Computed values

LaFeF6 [Fm-3m], +1.6% biaxial strain in the (110) plane, other dimensions held by PBEsol+U → magnetic moment 0.62 μB per atom
CdHg2Mn2O5 [R3m] by SCAN+rVV10 → magnetic moment 0.95 μB per atom
tetragonal Ba₂F₂OSe₂V₂ [I4/mmm], +1.5% uniaxial strain along [100], other dimensions held by DFT (PBEsol) (remark: not the ground state) → magnetic moment 0.28 μB per atom
ilmenite-type MnO₃Zn by DFT (PBEsol) → magnetic moment 0.60 μB per atom
hexagonal GaMnPt [P6₃/mmc] by r2SCAN+rVV10 → magnetic moment 1.35 μB per atom [lab value: saturation moment per atom = 0.8767 μB (Ni2In type, powder, 4 K, VSM magnetometry)]
tetragonal Ba₂O₆RuSr [I4/m], -0.5% biaxial strain in the (001) plane by DFT (PBEsol) (remark: not the ground state) → magnetic moment 0.20 μB per atom
monoclinic CoFe₂Ir₆Zr₃ [C2/m] by LDA+SOC → magnetic moment 0.28 μB per atom
tetragonal Li₂MnSe₄Sn [I4̄], -1.5% biaxial strain in the (001) plane by HSE06 hybrid DFT → magnetic moment 0.00 μB per atom
cubic Ba₂O₆SbV [Fm3̄m] by DFT (PBEsol) → magnetic moment 0.20 μB per atom
tetragonal Ir₂Si₂Sm [I4/mmm] by HSE06 hybrid DFT → magnetic moment 1.19 μB per atom
FePb2 [Fmmm] by r2SCAN meta-GGA → magnetic moment 0.00 μB per atom
orthorhombic Mn₂P₂Sr [Fmmm] by TASK → magnetic moment 1.22 μB per atom
VInSbF6 [P3], -1% biaxial strain in the (0001) plane by HSE06 hybrid DFT → magnetic moment 0.33 μB per atom
NaAgFeBr4 [P2/m] by DFT (PBEsol) → magnetic moment 0.57 μB per atom
antiperovskite Mn4N [Pm-3m] by DFT-LDA → magnetic moment 1.87 μB per atom [lab value: saturation moment per atom = 0.234 μB (ε, 77 K)]
trigonal S₈TaV₂W [P3m1] by rVV10 → magnetic moment 0.15 μB per atom
TiVI6 [P-31m] by DFT-LDA (remark: not the ground state) → magnetic moment 0.32 μB per atom
tetragonal Ni₂O₇PbSn₂ [I4/mmm], on the lattice of BaNi2Sn2O7 by PBEsol+U → magnetic moment 0.33 μB per atom
tetragonal NiPd₄ [I4/mmm], +2% uniaxial strain along [110], other dimensions held by DFT (PBEsol) → magnetic moment 0.42 μB per atom
tetragonal FeInPt₂ [P4/mmm] by r2SCAN meta-GGA (remark: not the ground state) → magnetic moment 0.92 μB per atom
RuCoPbO6 [P312], at 2 GPa by r2SCAN meta-GGA → magnetic moment 0.15 μB per atom
tetragonal As₄GeMn₂Si [I4̄] by LAK (remark: not the ground state) → magnetic moment 1.25 μB per atom
hexagonal close-packed Ni, +3% shear strain between [1-100] and [11-20] by DFT-LDA → magnetic moment 0.60 μB per atom [lab value: unstrained Ni (phase not stated): saturation moment per atom = 0.62 μB (total moment, spin plus orbital)]
monoclinic HfS₂Se₂V [C2/m] by vdW-DF-cx → magnetic moment 0.17 μB per atom